| Crystal | Space group | System | experiment | Method | Result |
|---|---|---|---|---|---|
| tetragonal pentamolybdenum trisilicide | No. 140 | - | formation enthalpy = -285 kJ/mol (298 K) | rev-vdW-DF2 | formation energy -0.4 eV per atom |
| Ti2GeC MAX phase | No. 194 | - | - | optB88-vdW | formation energy -0.9 eV per atom |
| C40 chromium disilicide | - | - | volume = 12.02 Å³/atom (diffraction) | vdW-DF2 | volume 13 Å³ per atom |
| NaAsS2 | No. 14 | - | - | optB86b-vdW | lattice constant a 5.785 Å; lattice constant b 11.405 Å; lattice constant c 5.569 Å; cell angle β 90.72 degrees |
| AlB2-type MnB2 | P6/mmm | - | volume = 7.93 Å³/atom (diffraction) | AM05 | volume 7 Å³ per atom |
| CePt2 intermetallic | No. 227 | - | a = 7.725 Å (C15) | HSE06+D3 | lattice constant a 7.638 Å |
| ordoñezite (zinc antimonate) | - | - | band gap = 3.35 eV (powder, UV-vis diffuse reflectance) | rVV10 | calculated band gap 0.3 eV |
| ZrIrSn intermetallic | No. 190 | - | a = 7.321, c = 7.322 Å (single crystal, single-crystal X-ray diffraction) | rev-vdW-DF2 | lattice constant a 7.359 Å; lattice constant c 7.349 Å |
| potassium hydroxide | No. 14 | - | - | LAK | calculated least direct gap 4.45 eV |
| copper thiocyanate | No. 61 | geometry: r2SCAN | CuSCN (phase not stated): band gap = 3.4 eV | HSE06 with spin-orbit coupling | calculated band gap 3.7 eV |
| Co2Al5 | P63/mmc | - | volume = 13.67 Å³/atom (diffraction) | PBE | volume 14 Å³ per atom |
| K2CrO4 | Pnma | - | volume = 16.84 Å³/atom (diffraction) | r2SCAN | volume 17 Å³ per atom |